Task: estimate the PET-OMAD-S (machine-learned potential) result for CuIn2PSe2 (I-4m2).
Answer: lowest optical phonon at the zone centre (negative if imaginary) 51.03 cm⁻¹

Task: estimate the HISS result for W2TiMoTe8 (P-6m2) (+1.5% axial strain along [11-20] at fixed cross-section) (remark: doubtful).
Answer: calculated band gap 0.22 eV

Task: estimate the LDA result for BN (Fmm2) (+6.75% shear strain between [001] and [100]).
Answer: lowest optical phonon at the zone centre (negative if imaginary) 759.5 cm⁻¹

Q: What does GGA-PBEsol give for WRuIr2 (P4/mmm)?
A: The density of states within about 0.2 eV of the Fermi level is 0.505 states/eV per atom, the mean Fermi velocity is 5.423 10⁵ m/s, the shear modulus (Hill average) is 237.2 GPa, the Young's modulus (Hill average) is 587.0 GPa, the elastic constant C11 is 601.0 GPa and the elastic constant C12 is 265.9 GPa.

Q: What does HSE give for Au2PdZn (P4/mmm) (remark: doubtful)?
A: The mean Fermi velocity is 10.57 10⁵ m/s.

Task: estimate the r²SCAN+SOC result for Y6P3TeS2 (C2/m).
Answer: density of states within about 0.4 eV of the Fermi level 0.327 states/eV per atom

Task: estimate the r²SCAN result for Hf4Ga3Si5 (Cm) (remark: without LO-TO splitting).
Answer: top optical phonon 382 cm-1

Task: estimate the r²SCAN result for MnIrCoGe (F-43m) (at 3 GPa).
Answer: lowest optical phonon at the zone centre (negative if imaginary) 185.5 cm⁻¹

Q: What does r²SCAN give for Cs3La3Te2S4 (P1)?
A: The mean distance from S to its 3 nearest neighbours is 2.928 Å.

Q: What does r²SCAN-L give for Zr3TiNb2N6 (C2/m)?
A: The density of states within about 0.4 eV of the Fermi level is 0.416 states/eV per atom and the energy of mixing from ZrNbN2 and ZrTiN2 in the P4/mmm structure is -13.24 meV/atom.

Task: estimate the AM05 result for Nb3Ir (Pm-3n) ((001) biaxial strain, ε = -0.5%).
Answer: volume 16.7 Å³/atom
When unstrained Nb3Ir (Pm-3n) is measured, the volume is 16.92 Å³/atom (diffraction).

Q: What does HSE give for NbPd2Pt (P4/mmm)?
A: The elastic constant C13 is 179.4 GPa, the elastic constant C33 is 297.9 GPa, the elastic constant C44 is 67.86 GPa, the Poisson's ratio (Hill average) is 0.356, the longitudinal speed of sound in a polycrystal is 4.927 km/s and the transverse speed of sound in a polycrystal is 2.329 km/s.